Q: What does r2SCAN+rVV10 give for YPb2TaO6 in Amm2 (+4.5% uniaxial strain along [010])?
A: The m_h* (harmonic average over directions) is 0.712 m₀, the ΔE vs. the undeformed cell is 12.16 meV atom⁻¹ and the uniaxial stress σ (positive in tension) is 5.461 GPa.

Q: What does CHGNet 0.3.0 (machine-learned potential) give for orthorhombic TiWO5 in Pmn21, orthorhombic?
A: The mean atomic volume is 13.5 Å³ per atom.

Q: What does GGA-PBE give for Ca2BiTaO6 in P4/mmm?
A: The mean atomic volume is 15.3 Å³ per atom.

Q: What does GGA-PBE give for orthorhombic Cu3AsP2Cl2 in Fmm2, orthorhombic (at 6 GPa)?
A: The longest As–neighbour distance in the first coordination sphere is 2.295 Å and the relative volume variation is -10.22 %.

Q: What does rev-vdW-DF2 give for monoclinic Tl4Ga4SSe7 in Pm, monoclinic (+1% biaxial strain in the (001) plane)?
A: The theoretical bandgap is 0.00 eV.

Q: What does WC give for hexagonal Co2Al5 in P63/mmc, hexagonal?
A: The density of states within about 0.4 eV of the Fermi energy is 0.268 states/eV per atom.

Task: estimate the GGA-PBEsol result for trigonal Na2CoNiO4 in P-3m1, trigonal (-0.8% biaxial strain in the (0001) plane).
Answer: net magnetization 0.13 μB per atom

Q: What does WC give for trigonal WMoC in P3m1, trigonal (-3% uniaxial strain along [1-100])?
A: The density of states within about 0.2 eV of the Fermi energy is 0.486 states/eV per atom, the mean Fermi speed is 6.481 10⁵ m/s, the ΔE vs. the undeformed cell is 15.42 meV atom⁻¹ and the uniaxial stress σ (positive in tension) is -12.66 GPa.

Q: What does GGA-PBEsol give for rhombohedral InGaAl2O6 in R3, rhombohedral?
A: The electron effective mass m* is 0.29 m₀.

Task: estimate the GGA-PBE result for orthorhombic Pb3ZrTi2O9 in Pmm2, orthorhombic (-1% biaxial strain in the (100) plane).
Answer: theoretical lowest direct band-gap energy E_dir 2.206 eV

Q: What does GGA-PBEsol give for Mg in Fm-3m (remark: doubtful)?
A: The mean atomic volume is 22.6 Å³ per atom.
In the lab, Mg (P63/mmc) shows a volume of 23.24 Å³/atom (diffraction).

Q: What does GGA-PBE give for tetragonal Si2CGe in P-4m2, tetragonal (+2% uniaxial strain along [110])?
A: The mean atomic volume is 15.6 Å³ per atom.